Calculated properties

Crystal	Symmetry	Theory	Remark	net spin moment [μ_B/atom]	experiment
FeOs	Pm-3m	DFT-r2SCAN	-	0.00	-
Rb₂CuInCl₆	R3̄m, no. 166	r2SCAN+rVV10	-	0.00	-
cubic perovskite KVF₃	-	DFT-PBE	-	0.00	-
Cs₂K₂IrO₄	C2/m, no. 12	DFT-r2SCAN	-	0.00	-
Cs₄AgCl₃	Pm3̄m, no. 221	r2SCAN+rVV10	-	0.00	-
Sr₂RhNbO₆	P2₁/c, no. 14	DFT-r2SCAN	-	0.00	-
PbS	Pm3̄m, no. 221	r2SCANh	-	0.00	-
SbAs₇	P1, no. 1	r2SCAN+rVV10	-	0.00	-
La2GeI2	R-3m	DFT-PBE	-	0.00	-
GdPtBi	F4̄3m, no. 216	DFT-r2SCAN	-	0.00	saturation moment per atom = 2.167 μB (single crystal, in a saturating field, 1.4 K, high-field magnetisation)
Ta₈GeTe₂	I4/mmm, no. 139	DFT-PBE	-	0.00	-
GdRh₃Si₂	P6/mmm, no. 191	DFT-PBE	-	1.17	-
Na₂MnAs	P4/nmm, no. 129	DFT-r2SCAN	-	0.00	-
CaNi₂Ge	R3̄m, no. 166	DFT-r2SCAN	-	0.00	-
Hf₅HgF₂	P3m1, no. 156	r2SCAN+rVV10	-	0.00	-
Li₂Sr₂AlN₃	P3m1, no. 156	r2SCAN+rVV10	-	0.00	-
K₂PbCoO₄	C2, no. 5	DFT-r2SCAN	-	0.00	-
RbIrS2	R-3m	DFT-PBE	-	0.00	-
LaTeI	Pmmn, no. 59	r2SCAN+D4	-	0.00	-
KMo₂O₆	P4/m, no. 83	DFT-r2SCAN	the magnetic order is undecided	0.03	-
Lu2TlPb2	P4/mbm	DFT-r2SCAN	-	0.00	-
Ag2BaGeTe4	I222	DFT-r2SCAN	-	0.00	-
CsCu₅Se₃	Pmma, no. 51	DFT-HSE06	-	0.00	-
Li₂Ga₂Te₃	C2/m, no. 12	r2SCAN+D4	-	0.00	-